First-principles data

[PBE0@PBE] InS (P63/mmc), sheet, 3 layers: computed bandgap energy = 2.56 eV [experiment: bulk InS (orthorhombic, Pnnm): band gap = 2.11 eV (single crystal, 10 K, optical absorption)]
[optB88-vdW] Ge₂BiSb₃Te₈ (Cm, No. 8), two-dimensional (2D) nanosheet, N = 2 layers (remark: doubtful): ionization energy = 4.29 eV
[PBE+D3(BJ)] theta-alumina (110), 11.4 Å thick film (remark: doubtful: it includes the strain energy of another functional's geometry): surface energy per unit area = 2.36 J/m² [experiment: Al2O3 (phase not stated): mean surface energy = 0.905 J/m² (face)]
[HSEsol] InGaAl2O6 (P-3m1), Cd substituting for Al, 1 in 8: computed largest eigenvalue gap in the neighborhood of the Fermi level = 2.797 eV, computed energy separation between the highest filled and lowest empty states = 0.475 eV, net spin magnetic moment per cell = 1 Bohr magnetons, largest atomic spin magnetic moment = 0.337 Bohr magnetons
[DFT (PBEsol)] orthorhombic-I hafnium oxide (001) (Pbca, No. 61), 10.1 Å thick film: ionization energy = 7.23 eV
[DFT (r2SCAN)] LiC (Immm, No. 71), neutral lithium-site vacancy (V_Li), 32-atom host supercell: average outward displacement of the defect's nearest neighbors = 0.061 Å, greatest distance moved by any host atom = 0.234 Å
[DFT (r2SCAN)] IrLaGe₃ (100) (I4mm, No. 107), 4.4 Å thick film: E_vac − EF = 4.28 eV
[r²SCAN+D3(BJ)] Be₂BrCl₃ (Cm, No. 8): directional harmonic mean hole mass ⟨1/mh*⟩⁻¹ = 3.537 m0, ΔH_mix relative to BeCl₂ (Ibam) and BeBr₂ (Ibam) = 2.467 meV atom⁻¹
[PBEsol+D3] In2AlPAs2 (P3m1), (11-20) surface, 6.3 Å film: EA = 4.61 eV
[DFT (LDA)] 6H-zinc sulfide (10-10) (P6₃mc, No. 186), 7.7 Å thick film: computed bandgap energy = 0.90 eV [experiment: bulk ZnS (6H, P63mc): band gap = 3.84 eV]
[DFT (LDA)] CoFe₃, film with its surfaces parallel to the (010) planes, ≈8-Å-thick layer, film plane {110} in the underlying cubic frame, outermost Co exchanged for Cu: E_vac − EF = 4.82 eV
[DFT (LDA)] Ni₂GeSi (Pmm2, No. 25): aggregate shear-wave velocity VS = 2.481 km/s, elastic-constant Debye temperature TD = 367.6 K
[DFT (PBE)] AlGaGeO₅ (Pc, No. 7): GH = 62.70 GPa, VRH Young's modulus = 158.8 GPa
[DFT (PBE)] Si3C2Ge (C2), (100) surface, 10.2 Å film: EA = 4.60 eV
[DFT (PBE)] ScGaN2 (R-3m), Si substituting for N, 12.5% Si (remark: doubtful): net spin magnetic moment per cell = 0.093 Bohr magnetons, largest atomic spin magnetic moment = 0.014 Bohr magnetons
[DFT (r2SCAN)] NbAsBr (Cm, No. 8) (remark: doubtful: it includes the strain energy of another functional's geometry): ΔHf = -0.57 eV per atom